With DFT-r2SCAN, we obtain for Ta<sub>2</sub>Ba<sub>4</sub>O<sub>9</sub> (space group P321) (temperature: 700, phases: crystal) an AIMD crystal volume at 700 K of 17.76 Å³ per atom.

Calculations on the (010) face of ZrSc<sub>2</sub>N<sub>2</sub> (space group Immm) with DFT-r2SCAN yield a WF of 2.5 eV.

Calculations on CdMg<sub>2</sub>TeSe<sub>2</sub> (space group Imm2) with G₀W₀@r2SCAN (with r2SCAN's spin-orbit coupling added) yield a smallest direct bandgap in single-shot GW (G₀W₀) with spin–orbit effects of 2.89 eV and a computed G₀W₀+SOC gap difference E<sub>g</sub>(direct) − E<sub>g</sub>(fundamental) of 0.00 eV.

With DFT-r2SCAN, we obtain for the (110) surface of Th5Si4 (space group P41212) a surface energy γ of 1.3 J/m².

With DFT-r2SCAN, we obtain for the (01-15) surface of Ta3C2 (space group R-3m) a WF of 4.0 eV.

Calculations on the (131) face of AlZn<sub>5</sub>La<sub>2</sub> (space group Cmcm) with r2SCAN+rVV10 yield a surface energy γ of 1.3 J/m².

With DFT-r2SCAN, we obtain for Nb<sub>2</sub>O<sub>3</sub> (space group C2/c) a ΔE<sub>f</sub> of -2.6 eV per atom.

With DFT-r2SCAN, we obtain for RuMn<sub>2</sub>V<sub>3</sub> (space group P-3m1) a max. atomic moment of 2.91 μB, a magnetization of 0.07 T and an absolute spin polarisation at the Fermi level of 37 %.

With DFT-r2SCAN, we obtain for Al<sub>3</sub>PtZr<sub>2</sub> (space group P6<sub>3</sub>/mmc) a modulus of rigidity of 93 GPa and a Young's modulus of 229 GPa.

With DFT-HSE06, we obtain for InSb<sub>3</sub>Se<sub>6</sub> (space group P2<sub>1</sub>/m) a computed E<sub>gap</sub> of 0.7 eV.

With rev-vdW-DF2, we obtain for CdI2-type SiS<sub>2</sub> (space group P-3m1) a ΔE<sub>f</sub> of -0.6 eV per atom. Measurements on SiS2 (Ibam) find a formation enthalpy of -250.6 kJ/mol, or -0.8658 eV/atom (298 K).

Calculations on MgHgSi2P4 (space group I-4) with DFT-HSE06 yield a computed direct band gap of 2.20 eV.

Calculations on Al<sub>6</sub>C<sub>3</sub>N<sub>2</sub> (space group R-3m) with DFT-HSE06 yield a computed direct band gap of 3.26 eV.

Calculations on MoCu<sub>2</sub>O<sub>4</sub> (space group Fddd) with r2SCAN+rVV10 yield a magnetic moment per atom of 0.0 μB per atom.

With DFT-PBEsol, we obtain for Ga<sub>3</sub>Zr<sub>3</sub>C<sub>5</sub> (space group P6<sub>3</sub>/mmc) a calculated density of 6.65 g/cm^3, an energy relative to the most stable decomposition products of 239 meV per atom and a total DOS at the Fermi energy of 0.10 per eV per atom.

Calculations on beta-Ta (space group P42/mnm) with DFT-r2SCAN yield a modulus of rigidity of 65 GPa and a Young's modulus of 178 GPa. Experimentally, Ta (P42/mnm) has a Young's modulus of 188 GPa (film, nanoindentation). Experimentally, Ta (bcc, Im-3m) has a shear modulus of 69.2 GPa (polycrystal, 298 K).

Calculations on the (120) face of CdBaGeTe<sub>4</sub> (space group Ama2) with r2SCAN+rVV10 (remark: perhaps lowered by a distortion) yield a surface energy γ of 0.5 J/m².

Calculations on AlNi<sub>5</sub>Sc<sub>12</sub> (space group Immm) with DFT-r2SCAN yield a magnetic moment per atom of 0.0 μB per atom.

With HSE06, as a correction to r2SCAN+rVV10, we obtain for the (010) face of CdSmCsTe<sub>3</sub> (space group Cmcm) (remark: 4f levels left out) an IP (HSE06) of 3.13 eV and an electron affinity χ of the lowest-energy surface calculated with HSE06 of 1.14 eV.

With DFT-r2SCAN, we obtain for the (112) surface of MgCdS2 (space group P-4m2) an E<sub>vac</sub> − E<sub>VBM</sub> of 6.5 eV.

With DFT-r2SCAN, we obtain for Hf<sub>5</sub>Mg<sub>3</sub>C (space group P6<sub>3</sub>/mcm) (treated as non-magnetic) a ΔE<sub>f</sub> of 0.0 eV per atom.

Calculations on Ta5Ga3 (space group I4/mcm) (temperature: 1600) with PET-MAD yield a thermal expansion anisotropy (α<sub>max</sub> − α<sub>min</sub> along the cell axes) from 300 K to 1600 K in MD with a universal potential of 1.6 10⁻⁶/K.

With r2SCAN+rVV10, averaged at 300 K, we obtain for GaLa<sub>3</sub>O<sub>6</sub> (space group Cmc2<sub>1</sub>) a ⟨m<sub>h</sub>*⟩ of 4.54 m_0.

Calculations on CrP<sub>3</sub>O<sub>9</sub> (space group Cc) with r2SCAN+U+rVV10 (remark: the magnetic order is undecided) yield a max. atomic moment of 2.42 μB, a magnetization of 0.23 T and an energy by which FM order is favored over the best competing order of -1 meV per magnetic atom.